Computed values

- GdHg2F8 (space group I-42m): r2SCAN meta-GGA theoretical Eg 0.00 eV
- Bi2TeSe2 (space group #156): HSE06 hybrid DFT theoretical Eg 0.94 eV; vs observed: Bi2TeSe2 (alloy, R-3m): band gap = 0.25 eV (ARPES at 10-80 K)
- Rh3SeI7 (space group #156): HSE06 hybrid DFT theoretical Eg 1.36 eV
- Ba2CdH6 (space group Fm-3m): HSE06 hybrid DFT theoretical Eg 2.52 eV
- celestine (SrSO4): evGW0 theoretical Eg 10.00 eV
- CaBe2B2O6 (space group #148): HSE06 hybrid DFT theoretical Eg 6.95 eV
- Li5SbS (space group R3m): r2SCAN meta-GGA theoretical Eg 1.15 eV
- ZrPbS2 (space group #194), no spin: r2SCAN meta-GGA theoretical Eg 0.00 eV
- Cu2InS3 (space group Cc), no spin: r2SCAN+rVV10 theoretical Eg 0.00 eV
- Ni2Ca5B4N6 (space group #5), no spin: GGA-PBE theoretical Eg 0.00 eV
- Fe2F7 (space group Imma): r2SCAN+U theoretical Eg 1.44 eV
- Tm(OH)3 (space group P1): optB86b-vdW (remark: 4f levels left out) theoretical Eg 5.00 eV